First-principles data

Task: estimate the HSE06@PBE result for Sr2HfSnO6 (I4/m) (+3% biaxial strain in the (001) plane).
Answer: theoretical lowest direct bandgap 5.529 eV

When unstrained LiTaO3 (R3c) is measured, the smallest direct gap is 4.9 eV (298 K).
Task: estimate the HSE06@PBE result for paraelectric lithium tantalate (-2% uniaxial strain along [0001]) (remark: doubtful: the step to a band edge, which was taken from another method's bands, may not hold here).
Answer: theoretical lowest direct bandgap 5.188 eV

Task: estimate the DFT-PBEsol result for TaLiN2 (R-3m).
Answer: theoretical lowest direct bandgap 1.833 eV

Task: estimate the HSEsol result for cesium scandium molybdate (P-3m1) (-0.5% uniaxial strain along [1-100]).
Answer: theoretical lowest direct bandgap 5.077 eV

Experiment gives AgInW2O8 (P2/c) a band gap of 3.12 eV (nanostructure, UV-vis diffuse reflectance).
Task: estimate the hybrid DFT (HSE06) result for AgInW2O8 (P2).
Answer: theoretical lowest direct bandgap 2.553 eV

Task: estimate the RPBE result for InScO3 (R3c) (+1% biaxial strain in the (10-10) plane).
Answer: theoretical lowest direct bandgap 2.437 eV

Q: What does hybrid DFT (HSE06) give for a 2D sheet of SnSSe?
A: The theoretical lowest direct bandgap is 1.304 eV.

Q: What does HSE06@PBE give for LiNa2ClBr2 (P3m1) (-3% biaxial strain in the (0001) plane)?
A: The theoretical lowest direct bandgap is 5.348 eV.